DFT results

kesterite copper zinc germanium selenide; r2SCAN+rVV10; volume per atom 21 Å³/atom [experimental value: Cu2ZnGeSe4 (I-42m): volume = 21.73 Å³/atom (diffraction)]
PdHg (Cmcm, No. 63); r²SCAN; calculated band gap Eg 0.0 eV
CsMnCl4 (Cmcm, No. 63); r2SCAN+U+rVV10; volume per atom 30 Å³/atom
tantalum dioxychloride (Cmcm, No. 63); r2SCAN+rVV10, from the elastic constants; polycrystalline longitudinal sound velocity 4.37 km/s; transverse elastic wave velocity vt of the polycrystalline material 2.57 km/s; elastic Debye temperature 269 K
BiAlIrO6 (P312, No. 149); HSE06; calculated band gap Eg 0.9 eV
AgCuF5 (P-1, No. 2); HSE06; calculated smallest direct gap 2.13 eV
CaYMoO4 (Imma, No. 74); r2SCAN+U; D_calc 4.68 g/cm³; formation energy ΔEcp relative to the most competing phases 49 meV atom⁻¹
nickel oxyhydroxide (P-3m1, No. 164); r2SCAN+U; D_calc 4.48 g/cm³; formation energy ΔEcp relative to the most competing phases 26 meV atom⁻¹; Fermi-level density of states 0.29 per eV per atom [experimental value: NiO(OH) (β): density = 4.62 g/cm³ (powder, X-ray diffraction)]
LaZn2Al2 (I4/mmm, No. 139); PBE; volume per atom 20 Å³/atom [experimental value: volume = 20.29 Å³/atom (diffraction)]
SrCaMn2O6 (Pmn21, No. 31); PBEsol; net magnetic moment μ 0.0 μB per atom
Zr2Ir2Si (I4/mmm, No. 139), nonmagnetic calculation; r²SCAN; enthalpy of formation -0.2 eV/atom
SrZn2As2 (P-3m1, No. 164); PBE; net magnetic moment μ 0.0 μB per atom
LiLuGe (P-62m); r²SCAN; modulus of rigidity (G) 57.1 GPa; Young's modulus of elasticity 134 GPa
RbInSn2 (P212121); r²SCAN; volume per atom 33 Å³/atom
Tl4OCl2 (P4/mmm, No. 123); r2SCAN+rVV10; volume per atom 30 Å³/atom
YPtAl2 (Cmcm, No. 63); r²SCAN; volume per atom 19 Å³/atom